TaTi(100) [Cmmm], film thickness 8.1 Å; DFT (PBE); N(E) within ~0.2 eV of EF 1.383 states/eV per atom
Mo2Re [Fmmm]; DFT (PBEsol); heat of formation 0.07 eV/atom
ordered BiSbS1.5Te0.75Se0.75 [Pm]; PBE+D3; heat of formation -0.25 eV/atom
CsOs2O6 [I41/amd], K substituting for Cs, 1 in 4; DFT (PBEsol); N(E) within ~0.4 eV of EF 0.591 states/eV per atom
HgNa2O2(100) [I4/mmm], film thickness 3.5 Å; DFT (PBE); ionisation energy 3.11 eV
CaC2-type lutetium dicarbide; DFT (PBEsol); cell length a 3.510 Å; lattice parameter c 5.993 Å; theoretical density 8.948 g/cm³; average nearest-neighbor distance 1.652 Å; minimum interatomic distance 1.306 Å; vs experimental value: a = 3.563, c = 5.964 Å (diffraction), density 8.73 g/cm³
GaAlIn4N6 [Cm]; DFT (PBE); mean Al–neighbor distance (4 nearest neighbors) 1.948 Å; mean Ga–neighbor distance (4 nearest neighbors) 1.995 Å
ordered AlAs0.5P0.5 [P3m1], Al_P^{0} defect (site 1 of 2), supercell size: 32 atoms, reference: pure elements; DFT (LDA); defect formation energy 4.00 eV
ZnHgCd4Se3Te3 [Cm]; AM05; calculated band gap Eg 0.25 eV
beta-tin Si [I41/amd], (001) surface, 7.2 Å film; RPBE (remark: doubtful); N(E) within ~0.2 eV of EF 0.392 states/eV per atom
TaNbC2 [P-6m2]; SevenNet-0 (machine-learned potential); C44 77.47 GPa; ν_VRH 0.318; longitudinal wave velocity of the polycrystalline aggregate 6.228 km/s; vt (polycrystal) 3.218 km/s; elastic-constant Debye temperature TD 471.8 K
ordered Sc0.5Al0.5N(110) [P4/mmm], film thickness 6.4 Å; r2SCAN+D3(BJ)-ATM; surface formation energy 1.37 J m⁻²
MoW2S6, Mo_W^{0} defect (site 1 of 2) in a sheet, 27 atoms per supercell; DFT (LDA); electron affinity 4.19 eV
LaTaO4 [Cmc21], (010) surface, 14.7 Å film; DFT (PBEsol); calculated minimum direct energy gap 3.314 eV
GaNi2Sb(100) [Pmn21], film thickness 7.3 Å; DFT (PBEsol); average nearest-neighbor distance 2.401 Å; slab thickness d between the centres of the outermost atoms 6.516 Å; minimum interatomic distance 2.357 Å
ZnCuO2, film, in (110) orientation,, ~8 Å slab cut parallel to {110} of the tetragonal parent structure, with Pb occupying the outermost Cu sites; HSE03; calculated band gap Eg 1.55 eV
ordered In0.5Ga0.5Se [P-3m1], 2D sheet, 2 layers thick; PBE+D3(BJ); cleavage energy 0.29 J m⁻²
Si3C(11-20) [P3m1], film thickness 5.1 Å; PBE+D3(BJ) (remark: doubtful: it includes the strain energy of another functional's geometry); surface formation energy 1.23 J m⁻²
NbWO4 [Cmmm], (010) surface, 10.7 Å film; DFT (PBE); average nearest-neighbor distance 1.976 Å; slab thickness d between the centres of the outermost atoms 10.00 Å; minimum interatomic distance 1.900 Å
PtPdGeSi [Pm]; AM05; N(E) within ~0.4 eV of EF 0.287 states/eV per atom
ordered Ti4CSe0.5S0.5 [C222]; DFT (PBEsol); volume per atom 15.6 Å³/atom
AlN (aluminum nitride), film, in (11-20) orientation,, slab thickness of about 8 Å; vdW-DF-cx; calculated minimum direct energy gap 2.734 eV
LiNa2CuSe2 [P-6m2], Cl substituting for Se (next to 3 Li), 5.56% Cl; DFT (PBEsol); cell length a 4.162 Å; lattice parameter c 7.986 Å; avg. dopant–NN distance (3 neighbors) 2.359 Å; change in cell volume per atom 1.649 %
Al3AsSb2(010) [Imm2], film thickness 6.4 Å; rSCAN; ionisation energy 5.44 eV
cubic perovskite cesium zinc trifluoride; DFT (PBEsol); average high-frequency dielectric constant 2.834; mean long-wavelength refractive index 1.683; Δn (ne − no) 0.000
ordered Hf0.5Zr0.5SiO4 [I-4m2], Va_Si^{0} defect (site 2 of 2), supercell size: 36 atoms, reference: pure elements; PET-OMat-S (machine-learned potential); defect formation energy 14.62 eV
Ag2Y3, film, in (100) orientation,, about 8 Å thick, with lithium in place of the outermost silver; DFT (PBE); average nearest-neighbor distance 3.041 Å; thickness between the outermost atoms 6.931 Å; distance from a substituent to the closest unsubstituted atom of the slab 3.241 Å
Mn3Ir [P63/mmc]; DFT (r2SCAN) (remark: doubtful: the run may have ended in a false, metastable or unconverged electronic or spin state); N(E) within ~0.4 eV of EF 1.015 states/eV per atom
PdTiSi2(010) [P21/m], film thickness 3.5 Å; DFT (PBE); average nearest-neighbor distance 2.457 Å; slab thickness d between the centres of the outermost atoms 2.178 Å; minimum interatomic distance 2.321 Å
β-gallium oxide(100), film thickness 6.1 Å; DFT (PBEsol); electron affinity 5.13 eV; vs experimental value: electron affinity 4 eV (single crystal, (100) face, photoemission spectroscopy)
ordered CdSe0.5Te0.5 [P3m1]; DFT (PBE); calculated band gap Eg 0.26 eV
HgZnS2O8 [Pm]; PW91; volume per atom 12.2 Å³/atom